r²SCAN predicts that Ag5Cu3 (space group Amm2, orthorhombic) has a length of lattice vector a of 2.865 angstrom, a cell parameter along the b axis of 5.771 angstrom, a lattice parameter c of 14.67 angstrom, a mass per unit volume of 9.994 g/cm3 and a mean nearest-neighbour distance of 2.628 angstrom.
r²SCAN gives IrCo4Ni2 (space group R3m, rhombohedral) (biaxially strained by -3% in the (0001) plane) a length of lattice vector a of 2.475 angstrom, a lattice parameter c of 43.48 angstrom, a mass per unit volume of 11.78 g/cm3, a mean nearest-neighbour distance of 2.461 angstrom, a smallest first-neighbour distance of cobalt of 2.449 angstrom and a longest Co bond length in the first coordination shell of 2.639 angstrom.
Experimentally, PdSi (Pnma) at ambient pressure has a density of 7.69 g/cm³. Experimentally, PdSi (Pnma) has a = 5.599, b = 3.381, c = 6.133 Å (diffraction, on the paper's own axes). r²SCAN predicts that MnP-type palladium monosilicide (at 1.5 gigapascals) has a length of lattice vector a of 5.559 angstrom, a cell parameter along the b axis of 3.451 angstrom, a lattice parameter c of 6.115 angstrom, a mass per unit volume of 7.617 g/cm3, a mean nearest-neighbour distance of 2.433 angstrom and a smallest first-neighbour distance of palladium of 2.433 angstrom.
GGA-PBEsol gives Mg2Cd3SSe4 (space group Imm2, orthorhombic) a length of lattice vector a of 4.232 angstrom, a cell parameter along the b axis of 21.09 angstrom, a lattice parameter c of 5.974 angstrom, a mass per unit volume of 4.570 g/cm3 and a mean nearest-neighbour distance of 2.553 angstrom.
r²SCAN predicts that SrPd2AsP3 (space group Imm2, orthorhombic) (biaxially strained by -1.6% in the (010) plane) has a length of lattice vector a of 5.595 angstrom, a cell parameter along the b axis of 7.081 angstrom, a lattice parameter c of 7.008 angstrom, a mass per unit volume of 5.601 g/cm3, a mean nearest-neighbour distance of 2.386 angstrom and a smallest first-neighbour distance of arsenic of 2.279 angstrom.
r2SCAN+rVV10 gives ScGe3BiTe6 (space group R3m, rhombohedral) (at 4 gigapascals) a length of lattice vector a of 4.081 angstrom, a lattice parameter c of 61.75 angstrom, a mass per unit volume of 6.923 g/cm3, a mean nearest-neighbour distance of 2.832 angstrom, a smallest first-neighbour distance of germanium of 2.743 angstrom and a longest Ge bond length in the first coordination shell of 2.776 angstrom.
GGA-PBEsol predicts that MnPt7 (space group I4/mmm) (+1% uniaxial strain along [110]) has a length of lattice vector a of 3.906 angstrom, a lattice parameter c of 15.53 angstrom, a mass per unit volume of 19.92 g/cm3, a mean nearest-neighbour distance of 2.722 angstrom, a smallest first-neighbour distance of manganese of 2.714 angstrom and a longest Mn bond length in the first coordination shell of 2.778 angstrom.
GGA-PBEsol gives Fr2NaLiTe2 (space group P-4m2, tetragonal) a length of lattice vector a of 5.175 angstrom, a lattice parameter c of 8.462 angstrom, a mass per unit volume of 5.357 g/cm3 and a mean nearest-neighbour distance of 3.319 angstrom.
r²SCAN gives Mn5Co (space group P-62m) a length of lattice vector a of 4.264 angstrom, a lattice parameter c of 3.921 angstrom, a mass per unit volume of 8.972 g/cm3 and a mean nearest-neighbour distance of 2.420 angstrom.
GGA-PBEsol predicts that CoPtNi4 (space group Pm) has a length of lattice vector a of 4.328 angstrom, a cell parameter along the b axis of 2.560 angstrom, a lattice parameter c of 6.137 angstrom, a mass per unit volume of 11.94 g/cm3, a mean nearest-neighbour distance of 2.454 angstrom and a lattice angle β of the conventional cell of 90.60 deg.
When Zr2InN (P63/mmc) is measured, a = 3.27, c = 14.83 Å (MAX phase) and the density is 7.53 g/cm³ (hexagonal, X-ray density). r²SCAN predicts that Zr2InN (space group P63/mmc) has a length of lattice vector a of 3.293 angstrom, a lattice parameter c of 14.89 angstrom, a mass per unit volume of 7.391 g/cm3, a mean nearest-neighbour distance of 2.486 angstrom, a smallest first-neighbour distance of zirconium of 2.274 angstrom and a longest Zr bond length in the first coordination shell of 2.274 angstrom.
r²SCAN gives TaNiGa (space group F-43m, cubic) a length of lattice vector a of 5.699 angstrom, a mass per unit volume of 11.10 g/cm3, a mean nearest-neighbour distance of 2.468 angstrom and a shortest interatomic distance involving Ni of 2.468 angstrom.